DFT results

1. ScGaN$_{2}$ (R-3m): PBE (remark: doubtful: it includes the strain energy of another functional's geometry) enthalpy of formation -0.93 eV per atom
2. ScInAlN$_{3}$ (P3m1), -4.5% uniaxial strain along [1-100]: LDA lattice constant a 3.007 Å, cell parameter along the c axis 7.617 Å, crystallographic density D$_{x}$ 6.187 g/cm³, avg. NN distance r$_{NN}$ 2.083 Å, smallest first-neighbour distance of nitrogen 2.001 Å, largest N–ligand distance in the first coordination shell 2.297 Å
3. HgZnSeTe (P3m1): PBEsol average volume per atom 28.3 Å3/atom
4. SiGe$_{3}$ (P-6m2), +2% uniaxial strain along [1-100], other dimensions held: PBEsol elastic strain energy 4.110 meV/atom, tension-positive uniaxial stress 2.925 GPa
5. Li$_{2}$O (Fm-3m): SevenNet-l3i5 (machine-learned potential) minimum optical phonon frequency ω$_{min}$ at the Γ point (imaginary modes negative) 369.3 cm^-1
6. MnRuCo$_{2}$Pt$_{2}$Ni$_{2}$ (P4/mmm): PBE crystallographic density D$_{x}$ 12.60 g/cm³, avg. NN distance r$_{NN}$ 2.543 Å, lattice constant a 3.780 Å, cell parameter along the c axis 14.42 Å, ⟨d$_{NN}$⟩ (Ru site, 12-fold coordination) 2.632 Å
7. B$_{2}$NP (P-6m2): GFN1-xTB (tight binding) (remark: doubtful: it relaxed to a cell whose proportions differ from the given one's by over 8%) polycrystalline shear modulus in the Voigt-Reuss-Hill approximation 18.18 GPa, polycrystalline Young's modulus (Hill) 51.65 GPa, C$_{11}$ 402.8 GPa, C$_{12}$ 392.1 GPa, C$_{13}$ 12.03 GPa, C$_{33}$ 30.94 GPa
8. SrPbTi$_{2}$O$_{6}$ (I-42m), -1% biaxial strain in the (001) plane: PBEsol average volume per atom 11.8 Å3/atom
9. LiCH$_{3}$O$_{3}$ (Pna2$_{1}$), -0.5% biaxial strain in the (001) plane: PBE+D3(BJ) lattice constant a 9.868 Å, cell parameter along the c axis 4.844 Å, crystallographic density D$_{x}$ 1.528 g/cm³, avg. NN distance r$_{NN}$ 1.207 Å, smallest first-neighbour distance of hydrogen 0.990 Å, largest H–ligand distance in the first coordination shell 1.109 Å; vs measured: LiCH3O3 (Pna21): a = 9.986, b = 6.488, c = 4.852 Å (single crystal, 290 K, single-crystal X-ray diffraction, on the paper's own axes)
10. LaY$_{2}$AlO$_{6}$ (Pmn2$_{1}$): r2SCAN enthalpy of formation -3.52 eV per atom
11. HfZrBr$_{8}$ (P2), on the lattice of HfZrCl8: LAK calculated VBM–CBM gap 2.84 eV
12. PtCuAl (I4mm), at 9 GPa: PBEsol ΔV/V$_{0}$ -4.567 %
13. HfZr$_{2}$Ni$_{3}$Al$_{3}$ (Amm2), +3% biaxial strain in the (001) plane: PBE average volume per atom 16.5 Å3/atom
14. rock-salt GeSe (Fm-3m): LDA average volume per atom 21.0 Å3/atom; vs measured: GeSe (Pnma): volume = 22.91 Å³/atom (diffraction)
15. Zn$_{4}$SSe$_{2}$Te (P3m1), +1.6% biaxial strain in the (0001) plane: GW (G0W0 from PBE) calculated VBM–CBM gap 1.24 eV
16. HfGeO$_{4}$ (Pmn2$_{1}$): PBEsol hole conductivity effective mass (directional harmonic mean) 1.721 m_0
17. HfZrO$_{4}$ (I-4m2): SevenNet-l3i5 (machine-learned potential) enthalpy of formation -3.44 eV per atom
18. TiHf3O8 (Cmmm): PBEsol minimum optical phonon frequency ω$_{min}$ at the Γ point (imaginary modes negative) 80.18 cm^-1, one-third of the trace of the high-frequency dielectric tensor 5.416
19. Ti$_{2}$PtPdSi$_{4}$ (Pm), -1% uniaxial strain along [010]: optB88-vdW mean density of states in a window of roughly ±0.2 eV centred on E$_{F}$ 0.431 states/eV per atom
20. GaSc$_{2}$BN$_{4}$ (Pm), on the lattice of GaAl2BN4: PBEsol avg. NN distance r$_{NN}$ 1.723 Å, ⟨d$_{NN}$⟩ (Sc site, 4-fold coordination) 2.126 Å
21. CoBr$_{2}$, sheet, on the lattice of CoCl2: HSE06 magnetic moment per atom 1.00 Bohr magnetons per atom
22. Ni$_{4}$GeSi$_{3}$ (Amm2), -0.75% biaxial strain in the (001) plane: MACE-MPA-0 (machine-learned potential) average volume per atom 11.8 Å3/atom
23. Co$_{2}$Cu$_{3}$ (R-3m): EAM (force field) minimum optical phonon frequency ω$_{min}$ at the Γ point (imaginary modes negative) 66.66 cm^-1
24. In$_{4}$As$_{3}$P (P-43m): GFN1-xTB (tight binding) polycrystalline shear modulus in the Voigt-Reuss-Hill approximation 12.58 GPa, polycrystalline Young's modulus (Hill) 35.13 GPa, C$_{11}$ 68.63 GPa, C$_{12}$ 50.30 GPa, C$_{44}$ 15.56 GPa, Poisson's ratio ν$_{H}$ in the Hill approximation 0.396
25. Cu4SnSb10 (R3m): PBE enthalpy of formation 0.15 eV per atom
26. HfSSe (P2/m), +0.75% biaxial strain in the (100) plane: LDA (VWN) calculated minimum direct band gap 0.538 eV
27. MnCoPt$_{4}$Al$_{2}$ (R-3m), at 15 GPa: PBEsol average volume per atom 13.1 Å3/atom
28. fcc Ni: PBE lattice constant a 3.516 Å, crystallographic density D$_{x}$ 8.965 g/cm³, avg. NN distance r$_{NN}$ 2.487 Å; vs measured: a = 3.524 Å (powder, standard reference value, from (222) reflection, X-ray diffraction), density = 8.8 g/cm³ (fcc, 293 K)
29. Ta$_{5}$NbN$_{3}$ (Cm): r2SCAN enthalpy of formation -1.04 eV per atom
30. Re$_{2}$Co$_{21}$B$_{6}$ (Fm-3m): PBE average volume per atom 9.8 Å3/atom; vs measured: volume = 10.02 Å³/atom (diffraction)
31. ZrNb$_{2}$N$_{3}$ (Immm), -2% biaxial strain in the (001) plane: r2SCAN average volume per atom 11.0 Å3/atom
32. Zn$_{2}$SSe (P3m1): MS2 hole conductivity effective mass (directional harmonic mean) 0.358 m_0